DFT results

Ti2MnPt9 (P4/mmm)
functional: DFT (r2SCAN)
heat of formation: -0.8 eV per atom

TiMnIrSi (F-43m)
functional: DFT (r2SCAN)
Si 3p electron count per atom (filled states): 3.0
normalized first moment of the occupied Si 3p projected density of states about the VBM: -4.95 eV

PNH3F5 (P21/c)
functional: hybrid DFT (HSE06)
calculated VBM–CBM gap: 10.1 eV

Eu2SnBr6 (R-3m)
functional: r2SCAN+rVV10
density of electronic states at ε_F: 0.15 per eV per atom

Ti5TaSn2 (I4/mmm)
functional: DFT (r2SCAN)
remark: metallic, and in good metals electrons carry most of the heat
K/μ: 3.34
speed of longitudinal sound waves: 4.87 km/s
transverse sound velocity: 2.25 km/s
Debye velocity: 2.54 km/s
Debye temperature: 288 K
minimum lattice thermal conductivity: 0.76 W/mK

Ni2IrPd (Pmmm)
functional: DFT (r2SCAN)
mean Ni spin magnetic moment including the spin polarization it induces: 1.05 μ_B

Ca3Al2Si3O12 (Ia-3d)
functional: DFT (r2SCAN)
mean net atomic charge of Ca from Bader analysis: 1.60 e
mean net atomic charge of Al from Bader analysis: 2.61 e
mean net atomic charge of Si from Bader analysis: 3.31 e
mean net atomic charge of O from Bader analysis: -1.66 e

CaMgAg4In2 (R-3m)
functional: DFT (r2SCAN)
real relative permittivity (n² − k²) at 633 nm: -16
imaginary part of the dielectric constant at a wavelength of 633 nm: 22

BaPt2ZnGa (I-4m2)
functional: DFT (r2SCAN)
unsigned quadrupole coupling constant (QCC) of Zn: 6.18 MHz
highest Zn NQR frequency: 1.85 MHz
EFG V_zz (Ga): -1.42 ×10²¹ V/m²
EFG asymmetry parameter η at the Ga site: 0.00
unsigned quadrupole coupling constant (QCC) of Ga: 5.87 MHz
highest Ga NQR frequency: 2.93 MHz

NbSbO4 (P-1)
functional: hybrid DFT (HSE06)
calculated minimum direct energy gap: 3.48 eV
calculated band gap with SOC: 3.46 eV
calculated E_g^dir (with SOC): 3.47 eV
measured: NbSbO4 (Pna21): band gap = 3.1 eV (powder, diffuse reflectance); NbSbO4 (Pna21): band gap = 3.1 eV (powder)

Sc2Pt (P-62m)
functional: DFT (r2SCAN)
shortest Sc–Pt bond length: 2.60 Å

In2(C2O4)(SeO3)2·4H2O (P-1)
functional: hybrid DFT (HSE06)
calculated VBM–CBM gap: 5.1 eV